DFT results

BiSbGa2Te6, 2D sheet, +1.5% biaxial strain in its plane
functional: DFT (PBE)
remark: doubtful
ionization energy: 5.0 eV

Cu12Sn3Sb in No. 25, +0.75% biaxial strain in the (001) plane
functional: r2SCAN meta-GGA
remark: doubtful
E(ε) − E(0): 0.569 meV per atom

GaAl2As3 in P3m1
functional: MACE-MPA-0 (machine-learned potential)
volume: 23 Å3/atom

La3CoO6 in No. 36
functional: PBE+U
E_f: -3.3 eV/atom

palladium metaarsenate (PdAs2O6) in No. 162
functional: DFT (PBE)
lowest zone-center optical phonon frequency (negative if imaginary): 166.4 cm-1

Zr5CN4 in No. 12
functional: DFT (PBEsol)
a-axis lattice constant: 10.74 Å
lattice parameter b: 3.238 Å
lattice parameter c: 7.934 Å
volumetric mass density: 7.250 g cm⁻³
average nearest-neighbour interatomic distance: 2.272 Å
conventional unit cell angle β: 119.5 degrees

Ti2Ta3C3Sn2 in No. 156
functional: DFT (PBE)
net magnetization: 0.1 μB per atom

rock-salt lithium chloride
functional: MACE-MPA-0 (machine-learned potential)
remark: without LO-TO splitting
maximum zone-center phonon frequency (no LO-TO splitting): 193 cm-1
experiment: LiCl (Fm-3m): highest zone-centre phonon = 201 cm⁻¹ (film, far-infrared transmission)

ordered Mg0.5Cd0.5S in No. 122
functional: SevenNet-l3i5+D3(BJ) (machine-learned potential)
isotropic shear modulus μ (Hill approximation): 14.85 GPa
VRH Young's modulus: 41.03 GPa
elastic stiffness constant C11: 68.12 GPa
elastic stiffness constant C12: 51.87 GPa
elastic stiffness constant C13: 51.94 GPa
elastic stiffness constant C33: 70.28 GPa

Sn2CGe in No. 6, at 3 GPa
functional: optB88-vdW
remark: doubtful
density of states within about 0.2 eV of the Fermi energy: 0.365 states/eV per atom

CuNiAuZn in No. 216, on the lattice of PdNiAuZn
functional: DFT (PBE)
net magnetization: 0.0 μB per atom

ordered In0.5Al0.5P in No. 160, at 8 GPa
functional: DFT (PBEsol)
a-axis lattice constant: 3.893 Å
lattice parameter c: 19.10 Å
volumetric mass density: 4.048 g cm⁻³
average nearest-neighbour interatomic distance: 2.341 Å